Simulation summary

* Ti-Rh-Fe-Ir compound Ti3Rh6Fe2Ir [C2/m, #12]: PBEsol+DMFT maximum long-time d-shell magnetic moment in the paramagnetic phase 2.067 μB, max. instantaneous d moment 2.489 μB
* V-Ru compound VRu8 [I4/mmm, #139]: PET-OMat-S (machine-learned potential) (remark: without LO-TO splitting) highest optical phonon frequency at Γ 222 cm-1
* Sr2SeI2 [R-3m, #166]: HSE06+D3 compression modulus 14 GPa
* BiPTe [Pnma, #62]: r²SCAN mass density 6.814 g/cm³, mean distance to the closest neighbouring atom 2.689 angstrom, unit-cell edge length a 8.599 angstrom, lattice constant b 3.940 angstrom, c-axis lattice parameter 10.57 angstrom, ⟨d_NN⟩ (P site, 3-fold coordination) 2.503 angstrom
* lead cadmium selenide (Pb4CdSe5) [R-3m, #166]: HSE06 volume per atom 27.9 A^3/atom
* hafnium titanium vanadium selenide (Hf2TiV2Se10) [P-3m1, #164]: HSE06 magnetic moment per atom 0.13 μB per atom
* calcium titanium oxide (Ca2TiO4) [P4_122, #91]: rigid-ion Morse (force field) stiffness matrix element C44 58.80 GPa, VRH Poisson's ratio 0.347, polycrystalline P-wave velocity 7.010 km s⁻¹, S-wave velocity of the polycrystalline material 3.393 km s⁻¹, Debye temperature from elastic constants 473.4 K
* indium mercury telluride (In4HgTe3) [P2/c, #13]: PET-OMat-S (machine-learned potential) compression modulus 28 GPa
* KAg3ZrSe2S2 [Cmm2], +3% biaxial strain in the (001) plane: r²SCAN average electron effective mass 0.32 m_0
* strontium tantalum bromide (SrTaBr7) [P2_1/m, #11]: r²SCAN heat of formation -1.56 eV per atom
* LiZrPd2 [P63/mmc]: r²SCAN density of electronic states g(E) within roughly 0.2 eV on either side of the Fermi level 0.472 states/eV per atom, G_VRH 42.34 GPa, Hill-averaged Young's modulus 113.7 GPa, stiffness matrix element C11 162.8 GPa, stiffness matrix element C12 88.57 GPa, stiffness matrix element C13 91.15 GPa
* Ag-Pb compound Ag7Pb [Fm-3m, #225]: PBEsol (remark: doubtful: the k-mesh, or the interpolation on it, may be too coarse) density of electronic states g(E) within roughly 0.2 eV on either side of the Fermi level 0.281 states/eV per atom
* zinc tin lead arsenide (Zn2SnPbAs4) [Ama2, #40]: SevenNet-0 (machine-learned potential) heat of formation -0.10 eV per atom
* vanadium iron aluminum oxide (V4FeAl2O) [P-3m1, #164]: GAM calculated electronic band gap 0.00 eV
* indium monosulfide [P6_3/mmc, #194]: rev-vdW-DF2 hole eff. mass (directional harmonic avg.) 0.226 m_0
* barium hexafluororhodate(IV) [R-3m, #166]: r²SCAN volume per atom 14.4 A^3/atom
* lanthanum yttrium scandium phosphide (LaY2ScP4) [Imma, #74], ε_biax = -2.25% in the (001) plane, all other strains zero: SOGGA11 strain energy per atom 15.93 meV per atom, mean in-plane stress (negative in compression) -4.783 GPa
* I2Br [C2, #5], [100] axis strained uniaxially by -1%: PBEsol+D3(BJ) average electron effective mass 0.73 m_0
* mercury zinc telluride (Hg4Zn3Te7) [R3m, #160], R3m-ordered, unlike-pair fraction 43%: HSE06 (remark: doubtful: it includes the strain energy of another functional's geometry) total energy minus that of the R3m configuration in which 29% of pairs are unlike -0.405 meV per atom
* C6H6In2F2O4 [P-1, #2], pressure: 2 GPa: rVV10 calculated smallest valence-to-conduction band gap at the same k-point 3.214 eV
* lutetium scandium aluminum oxide (Lu2ScAlO6) [C2/m, #12], [010] axis strained uniaxially by -1.5%: r²SCAN unit-cell edge length a 9.289 angstrom, lattice constant b 5.285 angstrom, c-axis lattice parameter 5.330 angstrom, mass density 7.836 g/cm³, mean distance to the closest neighbouring atom 1.970 angstrom, minimum first-shell distance around Lu 2.172 angstrom
* Fe-Pt-Cu compound FePt6Cu [P4/mmm, #123]: r²SCAN magnetic moment per atom 0.57 μB per atom; vs lab value: FePt6Cu (alloy, Pm-3m): saturation moment per atom = 0.5125 μB (5 K, SQUID magnetization at 5 T)
* Ni-Co compound NiCo4 [I4/mmm, #139]: r²SCAN magnetic moment per atom 1.62 μB per atom
* B1 neptunium antimonide: optB88-vdW density of electronic states g(E) within roughly 0.2 eV on either side of the Fermi level 3.250 states/eV per atom, Fermi velocity averaged over the Fermi surface 0.569 10⁵ m/s, spin polarisation near the Fermi level 96.64 %, max. atomic spin moment m_s 3.822 μB; vs lab value: ordered moment = 2.5 μB (NaCl type, for Np)
* SrCaNi8Sn4 [I422]: N12-SX density of electronic states g(E) within roughly 0.4 eV on either side of the Fermi level 0.411 states/eV per atom
* RbCrVCl6 [P-31c], +1.5% biaxial strain in the (0001) plane, other dimensions held: WC magnetic moment per atom 0.67 μB per atom
* ilmenite-type magnesium metagermanate: PET-OMAD-S (machine-learned potential) volume per atom 9.8 A^3/atom; vs lab value: volume = 9.67 Å³/atom (diffraction)
* orthorhombic MnCoSi [Pnma], +2% biaxial strain in the (001) plane: PET-OMat-S (machine-learned potential) strain energy per atom 7.712 meV per atom, mean in-plane stress (negative in compression) 5.120 GPa
* iron indium silicide (Fe6InSi) [R-3m, #166], ferromagnetic: HSE06 calculated electronic band gap 0.00 eV
* alpha-boron, ε_biax = +2.4% in the (11-20) plane, all other strains zero: PBE0 calculated smallest valence-to-conduction band gap at the same k-point 3.267 eV; vs lab value: B (amorphous): smallest direct gap = 1.38 eV (film, from spectral dependence of imaginary permittivity, optical constants)
* Rh-Ni-Ru-Al compound Rh3Ni3Ru2Al8 [P4/mmm, #123], P4/mmm-ordered, unlike-pair fraction 83%: PET-OMat-S (machine-learned potential) heat of formation -0.82 eV per atom
* K2SiAsP [Ima2, #46]: PBEsol hole eff. mass (directional harmonic avg.) 0.839 m_0